- Ni12Fe11TiO32 (R3m): a Pourbaix diagram (r2SCAN+U, with tabulated energies of ions and oxides) maximum fraction of atoms other than O and H dissolved or released as gas at pH 14 between 0.6 and 1.5 V 27 %, volume of O-bearing solid corrosion products normalised to the parent volume where the parent is least stable in the 0.6 to 1.5 V window at pH 14 0.8, max. ΔG$_{pbx}$ (pH 14, 0.6 to 1.5 V) 0.05 eV per atom
- NiCo2O4 (Imma): a Pourbaix diagram (r2SCAN+U, with tabulated energies of ions and oxides) maximum fraction of atoms other than O and H dissolved or released as gas at pH 14 between 0.6 and 1.5 V 100 %, volume of O-bearing solid corrosion products normalised to the parent volume where the parent is least stable in the 0.6 to 1.5 V window at pH 14 0.0, max. ΔG$_{pbx}$ (pH 14, 0.6 to 1.5 V) 0.09 eV per atom
- LaCoO$_3$ (lanthanum cobaltite) (R$\bar{3}$c, No. 167): a Pourbaix diagram (r2SCAN+U, with tabulated energies of ions and oxides) maximum fraction of atoms other than O and H dissolved or released as gas at pH 14 between 0.6 and 1.5 V 50 %, volume of O-bearing solid corrosion products normalised to the parent volume where the parent is least stable in the 0.6 to 1.5 V window at pH 14 1.3, max. ΔG$_{pbx}$ (pH 14, 0.6 to 1.5 V) 0.14 eV per atom
- A-site-ordered perovskite YCu$_3$Mn$_4$O$_{12}$ (Im$\bar{3}$, No. 204): a Pourbaix diagram (r2SCAN, with tabulated energies of ions and oxides) maximum fraction of atoms other than O and H dissolved or released as gas at pH 14 between 0.6 and 1.5 V 88 %, volume of O-bearing solid corrosion products normalised to the parent volume where the parent is least stable in the 0.6 to 1.5 V window at pH 14 0.3, max. ΔG$_{pbx}$ (pH 14, 0.6 to 1.5 V) 0.13 eV per atom